First-principles data

* hcp Al (P63/mmc), compare: elements: RPBE V_RPBE 16.96 A^3/atom, E_form (GGA-RPBE) 0.031 eV/atom [experiment: Al (Fm-3m): volume 16.41 Å³/atom (diffraction)]
* tetragonal N5Ta4 (I4/m, No. 87), compare: mixture: RPBE V_RPBE 11.48 A^3/atom, E_form (GGA-RPBE) -0.906 eV/atom
* tetragonal Al2BiIrPd2 (P4/nmm, No. 129), compare: mixture: RPBE V_RPBE 18.02 A^3/atom, E_form (GGA-RPBE) -0.680 eV/atom
* FeSi-type cobalt monosilicide, compare: mixture: RPBE V_RPBE 11.08 A^3/atom, E_form (GGA-RPBE) -0.549 eV/atom [experiment: formation enthalpy -100.42 kJ/mol]
* tetragonal Lu5N5W2 (I4/mmm, No. 139), compare: mixture: RPBE V_RPBE 14.33 A^3/atom, E_form (GGA-RPBE) -1.240 eV/atom
* monoclinic CaHf7S12 (C2/m, No. 12), compare: mixture: RPBE V_RPBE 22.38 A^3/atom, E_form (GGA-RPBE) -1.519 eV/atom
* hexagonal La5Si4 (P6/mmm, No. 191), compare: mixture: RPBE V_RPBE 27.58 A^3/atom, E_form (GGA-RPBE) -0.664 eV/atom, maximum local magnetic moment (RPBE) 0.00 Bohr magnetons [experiment: La5Si4 (P41212): volume 27.78 Å³/atom (diffraction)]
* MgPt3 (Pm-3m), compare: mixture: RPBE V_RPBE 15.87 A^3/atom, E_form (GGA-RPBE) -0.574 eV/atom [experiment: formation enthalpy -0.461 eV per atom (at 298 K, by solution calorimetry); MgPt3 (P4/mmm): volume 14.00 Å³/atom (diffraction)]
* cubic IrMgOsV (F-43m, No. 216), compare: mixture: RPBE V_RPBE 14.46 A^3/atom, E_form (GGA-RPBE) -0.265 eV/atom
* tetragonal Cu2O2Sr (I4_1/amd, No. 141), compare: mixture: RPBE V_RPBE 15.85 A^3/atom, E_form (GGA-RPBE) -1.271 eV/atom
* monoclinic GeO4Si (C2/c, No. 15), compare: mixture: RPBE V_RPBE 13.12 A^3/atom, E_form (GGA-RPBE) -1.993 eV/atom
* trigonal Au12C25V36 (P31m, No. 157), compare: mixture: RPBE V_RPBE 11.59 A^3/atom, E_form (GGA-RPBE) -0.415 eV/atom